Computed values

crystal  symmetry  case  experimental value  method  remark  result
zinc-blende strontium oxide  -  -  SrO (Fm-3m): Poisson's ratio = 0.21; SrO (rock salt, Fm-3m): longitudinal speed of sound = 5.817 km/s (single crystal, 298 K, Hill average from single-crystal constants, ultrasonic pulse)  N12  doubtful  ν_VRH 0.387; speed of sound (longitudinal, polycrystalline) 4.654 km s⁻¹
SrScNi2Ga2  P-3m1  on the lattice of SrScPt2Ga2  -  SevenNet-l3i5 (machine-learned potential)  -  ν_VRH 0.339; speed of sound (longitudinal, polycrystalline) 3.285 km s⁻¹; aggregate shear-wave velocity V_S 1.622 km s⁻¹; Debye temperature from elastic wave velocities 195.9 K
TaTi3C4  Pm-3m, no. 221  in the unit cell of Hf3TaC4  -  PBEsol  -  ν_VRH 0.156; speed of sound (longitudinal, polycrystalline) 7.020 km s⁻¹; aggregate shear-wave velocity V_S 4.482 km s⁻¹; Debye temperature from elastic wave velocities 643.2 K
Pb4Po3Te  Pm-3m  -  -  optB88-vdW  -  ν_VRH 0.262; speed of sound (longitudinal, polycrystalline) 2.803 km s⁻¹; aggregate shear-wave velocity V_S 1.593 km s⁻¹; Debye temperature from elastic wave velocities 158.7 K
carbon dioxide  Pa-3, no. 205  -  Poisson's ratio = 0.26 (80 K)  BEEF-vdW  -  ν_VRH 0.309
strontium plumbate  Pm-3m, no. 221  -  -  PBEsol  -  ν_VRH 0.280; speed of sound (longitudinal, polycrystalline) 5.207 km s⁻¹; aggregate shear-wave velocity V_S 2.879 km s⁻¹; Debye temperature from elastic wave velocities 385.8 K
Ti6NiAl  Pm-3  -  -  PBEsol  -  ν_VRH 0.365; speed of sound (longitudinal, polycrystalline) 5.948 km s⁻¹; aggregate shear-wave velocity V_S 2.741 km s⁻¹; Debye temperature from elastic wave velocities 370.7 K
WCo4Ga3  P4/mmm, no. 123  -  -  PBEsol  -  ν_VRH 0.318; speed of sound (longitudinal, polycrystalline) 5.621 km s⁻¹; aggregate shear-wave velocity V_S 2.907 km s⁻¹; Debye temperature from elastic wave velocities 426.4 K
Cs3RbF4  Im-3m, no. 229  -  -  PBEsol  -  ν_VRH 0.336
AgPd4Sn  F-43m, no. 216  -  -  r²SCAN  -  ν_VRH 0.399; speed of sound (longitudinal, polycrystalline) 4.057 km s⁻¹; aggregate shear-wave velocity V_S 1.662 km s⁻¹; Debye temperature from elastic wave velocities 216.8 K
W4NiGaS8  F-43m, no. 216  -  -  r²SCAN  -  ν_VRH 0.358; speed of sound (longitudinal, polycrystalline) 5.085 km s⁻¹; aggregate shear-wave velocity V_S 2.392 km s⁻¹; Debye temperature from elastic wave velocities 310.2 K
zinc sulfide  P42/mnm, no. 136  -  ZnS (F-43m): longitudinal speed of sound = 5.4 km/s (from the elastic moduli and density), Debye temperature = 346 K (from elastic constants, from measured elastic constants); ZnS (phase not stated): Poisson's ratio = 0.29; ZnS (sphalerite, F-43m): transverse speed of sound = 2.56 km/s (mean value for mineral)  PBEsol  -  ν_VRH 0.358; speed of sound (longitudinal, polycrystalline) 5.075 km s⁻¹; aggregate shear-wave velocity V_S 2.389 km s⁻¹; Debye temperature from elastic wave velocities 293.7 K
LiPt3  Pm-3m, no. 221  -  -  PBEsol  -  ν_VRH 0.300; speed of sound (longitudinal, polycrystalline) 4.425 km s⁻¹; aggregate shear-wave velocity V_S 2.365 km s⁻¹; Debye temperature from elastic wave velocities 326.2 K
Cs2KMoBr6  Fm-3m  -  -  PBEsol  -  ν_VRH 0.332; speed of sound (longitudinal, polycrystalline) 2.508 km s⁻¹; aggregate shear-wave velocity V_S 1.259 km s⁻¹; Debye temperature from elastic wave velocities 127.6 K
W3Pb  Pm-3n, no. 223  -  -  N12  -  ν_VRH 0.318; speed of sound (longitudinal, polycrystalline) 4.528 km s⁻¹; aggregate shear-wave velocity V_S 2.341 km s⁻¹; Debye temperature from elastic wave velocities 302.6 K
TlGaF6  R-3, no. 148  in the unit cell of InGaF6  -  r²SCAN  doubtful: two programs disagree under PBEsol  ν_VRH 0.248